With PBE+U, we obtain for TlCrS2O8 in P321 a largest spin moment on one atom of 2.870 μB.
With GGA-PBEsol, we obtain for wurtzite ZnO in P6$_{3}$mc (remark: without LO-TO splitting) a highest zone-center phonon of 535 cm-1. Experiment gives ZnO (P63mc) a highest zone-centre phonon of 552 cm⁻¹ (the silent B1 mode, at 10 K, by inelastic neutron scattering, on a single crystal).
With GGA-PBEsol, we obtain for Pb2ZrSnO6 in Pmm2 a formation energy of -2.0 eV/atom.
With HSE06@PBE, we obtain for Sr2OCl2 in Cmmm a computed smallest direct gap of 5.445 eV.
Calculations on tetragonal Hg$_{4}$ZnTe$_{5}$ in I$\bar{4}$m2 with PET-OMAD-S (machine-learned potential) yield a bulk modulus of 42 GPa.
Calculations on PbSc2HfO6 in P4/mmm with SevenNet-0 (machine-learned potential) (remark: without LO-TO splitting) yield a highest zone-center phonon of 849 cm-1.
With LDA, we obtain for monoclinic Li$_{2}$CuO$_{2}$ in C2/c (-1.5% strain applied along the [100] axis) (remark: doubtful) a mean transverse strain of 0.523 %.
With SevenNet-0 (machine-learned potential), we obtain for α-Fe a shear modulus (Hill average) of 55.56 GPa, a Young's modulus (Hill average) of 139.7 GPa, an elastic constant C11 of 120.9 GPa, an elastic constant C12 of 83.15 GPa, an elastic constant C44 of 110.1 GPa and a Poisson's ratio (Hill average) of 0.257. As measured, Fe (Im-3m) has a shear modulus of 84 GPa (α, bcc), a Young's modulus of 210 GPa (α, 293 K), a C11 of 226 GPa (α, 298 K), a C12 of 138.1 GPa (bcc), a C44 of 117 GPa (single crystal, 298 K) and a Poisson's ratio of 0.291 (bcc).
With PBE+U, we obtain for cubic NaCr$_{4}$Mn$_{3}$O$_{12}$ in Im$\bar{3}$ a lattice constant a of 7.431 Å.
With LAK, we obtain for cubic Mo$_{3}$Al in Fm$\bar{3}$m (fixed Cu$_{3}$Al cell) a density of states within about 0.2 eV of the Fermi level of 0.604 states/eV per atom and a mean Fermi velocity of 5.915 10⁵ m/s.
Calculations on orthorhombic CoAu$_{2}$Ag in Pmm2 ((001) biaxial strain, ε = +1.5%) with MACE-MPA-0 (machine-learned potential) yield an energy relative to the unstrained cell of 3.341 meV/atom and a mean in-plane stress, positive in tension of 2.154 GPa.
With r²SCAN+rVV10, we obtain for trigonal Ge$_{2}$BiGaTe$_{5}$ in P3m1 (remark: doubtful: the cells may differ in a second way, such as a distortion that only some of them made, so their differences needn't come from the stated change) a density of states within about 0.2 eV of the Fermi level of 0.357 states/eV per atom.